According to HSE06@PBE, ordered Ga0.5Al0.5N (space group #8) (-3.6% isotropic strain within the (100) plane) has a computed smallest direct gap of 4.304 eV. At the Tersoff (force field) level, 8H-SiC (+1.6% uniaxial deformation along [1-100]) shows a volume of 10 Å³ per atom. Measurements on unstrained SiC (8-layer polytype, P63mc) find a volume of 10.34 Å³/atom (diffraction). At the PBEsol level, Cu3TaSe4 (space group #215) shows a computed band gap of 1.5 eV. When it is measured, the band gap is 2.43 eV (powder, optical absorption). According to Stillinger-Weber (force field), ZnSe (space group #160) has a volume of 23 Å³ per atom. When ZnSe (F-43m) is measured, the volume is 22.76 Å³/atom (diffraction). According to PBE, Na2H2BiI (space group #6) has an electron effective mass of 0.15 electron masses. At the SCAN level, SnF4 (space group #139) shows a hole mass (harmonic mean over directions) of 3.070 m_e. According to r2SCAN, Cd3Se2Te (space group #36) (-1.2% uniaxial deformation along [100]) (remark: without LO-TO splitting) has a highest zone-center phonon of 185 cm⁻¹. According to GLLB-SC, In2AlP3 (space group #156) (-1.6% uniaxial deformation along [0001]) has a hole mass (harmonic mean over directions) of 0.263 m_e.